DFT results

1. InSiTe3 (P-31m), Lu substituting for In, 1 in 6: HISS calculated widest gap near the Fermi level 1.162 eV, calculated gap between filled and empty levels 1.162 eV
2. BaH2O7Cl2 (C2/c), Te substituting for Cl, 1 in 4: DD-PBE0 calculated widest gap near the Fermi level 4.676 eV, calculated gap between filled and empty levels 3.885 eV, net spin moment of the cell 1 μB, largest spin moment on one atom 0.218 μB
3. GeAs2Te4 (R-3m): v2-sregTM calculated widest gap near the Fermi level 0.338 eV, calculated gap between filled and empty levels 0.338 eV
4. rubidium zinc arsenide (RbZn4As3) (P4/mmm): HSE03 calculated widest gap near the Fermi level 0.545 eV, calculated gap between filled and empty levels 0.545 eV; vs experiment: band gap = 0.58 eV (polycrystal, Arrhenius fit of intrinsic resistivity above 595 K)
5. Cd2Zn5S5Se2 (R3m): PBEsol calculated widest gap near the Fermi level 1.255 eV, calculated gap between filled and empty levels 1.255 eV
6. cesium copper zirconium selenide (CsCuZrSe3) (Cmcm): HSE06 calculated widest gap near the Fermi level 1.036 eV, calculated gap between filled and empty levels 1.036 eV
7. Sr2ZnO2I2, 2D form: HSEsol calculated widest gap near the Fermi level 3.096 eV, calculated gap between filled and empty levels 3.096 eV
8. FeTi2O5 (Cmcm): r2SCAN calculated widest gap near the Fermi level 1.262 eV, calculated gap between filled and empty levels 0.385 eV
9. post-perovskite magnesium metagermanate (Cmcm), manganese atom occupying a germanium lattice site, 1 in 6: DD-RSH-CAM calculated widest gap near the Fermi level 5.365 eV, calculated gap between filled and empty levels 5.365 eV, net spin moment of the cell 3 μB, largest spin moment on one atom 3.038 μB; vs experiment: undoped MgGeO3 (Pbca): optical gap = 5.68 eV (polycrystal, 295 K, diffuse reflectance)
10. InAl3N3P (Pm): r2SCAN+D3(BJ) calculated widest gap near the Fermi level 0.233 eV, calculated gap between filled and empty levels 0.233 eV
11. AsS2 (P2_1), tellurium atom occupying a sulfur lattice site (site 6 of 8), 2.08% Te: HSE06+D3(BJ) calculated widest gap near the Fermi level 1.818 eV, calculated gap between filled and empty levels 1.818 eV
12. thallium cadmium trichloride (TlCdCl3) (Imma), zinc atom occupying a thallium lattice site, 1 in 6: r2SCAN calculated widest gap near the Fermi level 2.682 eV, calculated gap between filled and empty levels 0.000 eV
13. CaMg2Al2N4 (Cm), neutral Ca-on-Mg antisite (4-fold site), 27-atom cell: DD-RSH-CAM calculated widest gap near the Fermi level 4.034 eV, calculated gap between filled and empty levels 4.034 eV
14. SnZrCl6 (R-3), neutral Sn vacancy, 32-atom cell: LDA calculated widest gap near the Fermi level 1.094 eV, calculated gap between filled and empty levels 0.647 eV
15. ordered ZnS0.2Se0.6Te0.2 (Cm), neutral tellurium self-interstitial, 30-atom cell: PBE0-1/3 calculated widest gap near the Fermi level 3.004 eV, calculated gap between filled and empty levels 3.004 eV
16. CsNaSb (I4/mmm), As substituting for Sb, 1 in 10: HSE06 (remark: doubtful) calculated widest gap near the Fermi level 0.434 eV, calculated gap between filled and empty levels 0.434 eV